DFT results

Ti2AlSi3 (space group Amm2); r²SCAN; formation energy: -0.55 eV per atom
Sc3Zr2Ni5Sn5(100) surface (space group Imm2), spin-restricted; r²SCAN; surface energy: 1.60 J/m²
In3Al3SiS8 (space group P-1); r2SCAN+rVV10; bulk modulus: 23 GPa
GeO2 (space group I41/amd); r²SCAN; volume: 10.3 Å³ per atom [experiment: GeO2 (P42/mnm): volume = 9.21 Å³/atom (diffraction)]
AuSO4 (space group Pbca); HSE06+D3; computed band gap: 3.24 eV
LiGdSiO4 (space group Pnma); r²SCAN; formation energy: -3.10 eV per atom
Fe2VO4(AsO4) (space group Amm2); r2SCAN+U; bulk modulus: 96 GPa
Sc2MnAl3 (space group R-3m); r²SCAN; formation energy: -0.50 eV per atom
Pb15Zr16PoO48 (space group Cm); r²SCAN; net magnetic moment: 0.00 μB per atom
SrLaAlTiO6(211) surface (space group Pmmm); r²SCAN; surface energy: 1.51 J/m²
Ti3Ga2N2 (space group P-3m1), (01-16) surface; r²SCAN; surface energy: 1.43 J/m²
Tl2WO4 (space group P-3m1); r²SCAN; volume: 20.0 Å³ per atom